Calculations on ordered Mg0.25Cd0.75 (I4/mmm, #139) with SG4 yield a volume of 20.7 Å³ per atom. In experiments on Mg0.25Cd0.75 (P63/mmc), the volume is 21.22 Å³/atom (diffraction).

Calculations on SrBe2As2 (I4/mmm, #139) with sX-LDA yield a calculated smallest direct gap of 1.066 eV.

Calculations on Ag2Pd3Zn (P4/mmm, #123) with LDA yield a density of states within about 0.2 eV of the Fermi level of 0.311 states/eV per atom.

Calculations on MgZnHg4Se4Te2 (Cm, #8) (at 4 GPa) with HSE06 yield a calculated smallest direct gap of 0.885 eV.

Calculations on Cu2InGaS4 (I-4) with MVS yield a calculated band gap of 1.30 eV.

With HSE06, we obtain for ZrInZn2 (P4/mmm, #123) (remark: without LO-TO splitting) a highest zone-center phonon frequency of 216 cm⁻¹.

Calculations on GaAl3PN2As (Pm, #6) with r2SCAN+D3(BJ) yield a volume of 15.2 Å³ per atom.

With PBEsol, we obtain for NaBeAs (P-6m2, #187) a hole mass (harmonic mean over directions) of 0.513 m_e, a shear modulus (Hill average) of 29.53 GPa, a Young's modulus (Hill average) of 73.22 GPa, an energy relative to the P63/mmc structure of 21.77 meV/atom and a Poisson's ratio (Hill average) of 0.240.